{"formula": "Co3O4", "sg": "Fd-3m", "xc": "r2SCAN+rVV10", "ΔE_f [eV per atom]": -1.4, "lab value": "formation enthalpy -892 kJ/mol (298 K, thermochemical tables)"}
{"formula": "BiPS4", "sg": "Ibca", "xc": "HSE06+D3", "ΔE_f [eV per atom]": -0.4}
{"formula": "Tl2O", "sg": "R-3m", "xc": "r2SCAN+rVV10", "ΔE_f [eV per atom]": -0.7, "lab value": "formation enthalpy -179 kJ/mol (anti-CdCl2 type)"}
{"formula": "orthorhombic W3Al2O12", "xc": "rev-vdW-DF2", "ΔE_f [eV per atom]": -2.5}
{"formula": "AuLaSb2", "sg": "P4/nmm", "xc": "r2SCAN0", "ΔE_f [eV per atom]": -1.0}
{"formula": "rock-salt LaSe", "xc": "B3LYP", "ΔE_f [eV per atom]": -2.2, "lab value": "formation enthalpy -398.5 kJ/mol (298 K)"}
{"formula": "CsCl-type AgY", "xc": "revPBE+D3", "ΔE_f [eV per atom]": -0.3, "lab value": "formation enthalpy -53.6 kJ/mol"}
{"formula": "Au3Ba4Ge20", "sg": "Pm-3n", "xc": "vdW-DF3-opt2", "ΔE_f [eV per atom]": -0.4}
{"formula": "LiBa4Ga5Se12", "sg": "P-421c", "xc": "AM05", "ΔE_f [eV per atom]": -1.2}
{"formula": "rock-salt ThN", "xc": "AM05", "ΔE_f [eV per atom]": -1.6, "lab value": "formation enthalpy -90.6 kcal/mol (298 K, derived using literature Th3N4 formation enthalpy and assumed heat capacity change, N2 equilibrium pressure)"}
{"formula": "TbPO4", "sg": "I41/amd", "xc": "rev-vdW-DF2", "ΔE_f [eV per atom]": -3.2, "lab value": "formation enthalpy -1969 kJ/mol (powder, 298.15 K, oxide-melt solution calorimetry)"}
{"formula": "AuNb3", "sg": "Pm-3n", "xc": "OFR2", "ΔE_f [eV per atom]": -0.1}
{"formula": "chrysoberyl (Al2BeO4)", "xc": "rVV10", "ΔE_f [eV per atom]": -3.1, "lab value": "formation enthalpy -2301 kJ/mol (298 K, Kubaschewski's thermochemical tables)"}
{"formula": "wurtzite InN", "sg": "P63mc", "xc": "hybrid DFT (HSE06)", "ΔE_f [eV per atom]": 0.1, "lab value": "formation enthalpy -4.2 kcal/mol (298 K)"}
{"formula": "CuBaTeF", "sg": "P4/nmm", "xc": "revTPSS", "ΔE_f [eV per atom]": -1.9}
{"formula": "SnHf2C MAX phase", "xc": "DFT-LDA", "ΔE_f [eV per atom]": -0.9}